compound	symmetry	system	method	remark	result	experimental value
KBBF (KBe2BO3F2)	R32	Ge substituting for B, 1 in 4	DFT (PBE)	-	ΔE_sub 4.59 eV	-
(010)-oriented Ni2GeSi surface	Pmc21, #26	slab thickness = 5.6 Å	r2SCAN meta-GGA	-	average DOS within approximately ±0.2 eV of the Fermi level 0.612 states/eV per atom	-
W2MoS5Se	-	neutral S vacancy (site 3 of 5) in a sheet, 27-atom cell	HSE06@PBE	doubtful	E_vac − E_CBM 4.34 eV	-
tin antimonide	-	(100)-cut slab, ca. 15 Å thick, outermost tin exchanged for silicon	DFT (PBEsol)	-	average DOS within approximately ±0.2 eV of the Fermi level 0.492 states/eV per atom	-
Al8YTb	Imm2, #44	-	DFT (PBEsol)	-	E_f -0.36 eV/atom	-
GeSi4	R3m, #160	neutral Si-on-Ge antisite (site 2 of 2), supercell of 40 atoms, under silicon-rich conditions	DFT-LDA	doubtful: it includes the strain energy of another functional's geometry	E_f 0.07 eV	-
zirconium(III) chloride	P63/mcm, #193	Ti-for-Zr substitution, on 1 of 6 sublattice sites	PET-OMat-S (machine-learned potential)	doubtful: it includes the strain energy of another functional's geometry	ΔE_sub 0.36 eV	-
Hf2ZrCN2	I4mm	-	SevenNet-0 (machine-learned potential)	-	E_f -1.54 eV/atom	-
ZnCd4Te5	Cm, #8	-	r2SCAN meta-GGA	-	computed largest eigenvalue gap in the neighborhood of the Fermi level 1.136 eV; computed HOMO-LUMO gap 1.136 eV	Cd0.8Zn0.2Te (alloy, F-43m): optical gap 1.57 eV (300 K, transmission cut-on energy, optical transmission)
Cd3S2Se	Imm2, #44	neutral S-on-Se antisite, 30-atom cell, chemical potentials of the pure elements	revTPSS	doubtful: it includes the strain energy of another functional's geometry	E_f -0.06 eV	-
(11-20)-oriented lutetium trifluoride surface	P-3m1, #164	slab thickness = 7.7 Å	DFT (PBE)	-	average nearest-neighbour interatomic distance 2.129 Å; film thickness t from the outermost nuclear positions 6.075 Å; shortest interatomic contact 2.096 Å	-
MoSeTe	P21/m, #11	2D form, 1 ML	PBE+D3(BJ)	-	average DOS within approximately ±0.2 eV of the Fermi level 0.335 states/eV per atom	-
NiPtCo	I4mm, #107	neutral Pt-on-Co antisite, 27 atoms per supercell	DFT (PBEsol)	-	average DOS within approximately ±0.4 eV of the Fermi level 1.181 states/eV per atom; spin polarization ratio near the Fermi energy -54.54 %; total magnetic moment per cell 23.86 μ_B; maximum local spin moment 1.835 μ_B	-
ZnO	Imm2	neutral Zn vacancy, under -4.5% of biaxial strain in the (110) plane, 32-atom cell, O-rich	MACE-MPA-0 (machine-learned potential)	-	E_f 1.28 eV	-
SnPbSTe	R3m, #160	Ag-for-Sn substitution, on 1 of 7 sublattice sites	DFT-LDA	doubtful	ΔE_sub 0.97 eV	-
TiSi3O8	Immm, #71	-	DFT-LDA	doubtful: it includes the strain energy of another functional's geometry	mixing energy relative to TiO2 and SiO2 in the P42/mnm structure 65.63 meV/atom	-
(110)-oriented L10 PtNi surface	P4/mmm, #123	slab thickness = 3.8 Å	DFT (PBEsol)	-	average nearest-neighbour interatomic distance 2.514 Å; film thickness t from the outermost nuclear positions 1.855 Å; shortest interatomic contact 2.514 Å	-
In5P3As2	Cm, #8	-	PBE+D3(BJ)	-	E_f -0.19 eV/atom	-
zinc telluride	-	-	PET-MAD-S 1.6 (machine-learned potential)	-	volume 28.5 Å³/atom	volume 28.08 Å³/atom (diffraction)
Al3P2As	-	(100)-cut slab, ~8 Å slab cut parallel to the {110} planes of the cubic parent structure	HSE06 hybrid DFT	-	IP 6.16 eV	-
CsSrCl3	Cm	-	DFT (PBEsol)	-	E_f -2.35 eV/atom	-
Cu4OS	P-43m	-	DFT (PBEsol)	-	volume 15.5 Å³/atom	-
4H diamond (C)	P63/mmc	(0001) surface, 16.5 Å film, hydrogen-capped	PBEsol+D3(BJ)	doubtful	computed band gap 4.21 eV	bulk C (diamond, Fd-3m): band gap 5.5 eV (300 K)
wurtzite InSb	P63mc	(10-10) surface, 11.8 Å film	SevenNet-l3i5+D3(BJ) (machine-learned potential)	-	surface energy per unit area 0.44 J/m^2	-
elemental silicon	-	-	DFT (PBE)	-	volume 20.4 Å³/atom	volume 20.02 Å³/atom (diffraction)
InSc2N3	P-3m1, #164	neutral N monovacancy (next to 3 In and 3 Sc), 24-atom cell, chemical potentials of the pure elements	PET-MAD-S 1.6 (machine-learned potential)	-	E_f 2.62 eV	-
(111)-oriented AuCu3-type In3Sc surface	-	slab thickness = 5.1 Å	DFT-LDA	doubtful: it includes the strain energy of another functional's geometry	surface energy per unit area 0.93 J/m^2	-
Pd2PtIrSi4	Pm, #6	neutral interstitial O, 32-atom cell, chemical potentials of the pure elements	r2SCAN+rVV10	doubtful: it includes the strain energy of another functional's geometry	E_f -1.28 eV	-
MoHfN2	P-6m2, #187	Nb-for-Hf substitution, on 1 of 9 sublattice sites	DFT (PBEsol)	-	average DOS within approximately ±0.4 eV of the Fermi level 0.301 states/eV per atom	-
La2Ni2In	P4/mbm	(100) surface, 7.5 Å film	vdW-DF	doubtful: it includes the strain energy of another functional's geometry	surface energy per unit area 1.19 J/m^2	-
rubidium hexafluorostannate(IV)	P-3, #147	neutral F monovacancy, 27 atoms per supercell	SCAN	-	computed largest eigenvalue gap in the neighborhood of the Fermi level 3.138 eV; computed HOMO-LUMO gap 1.165 eV	-
B2CS	R3m	(11-20) surface, 8.7 Å film	HSE06@PBE	-	computed Eg^dir 1.928 eV	-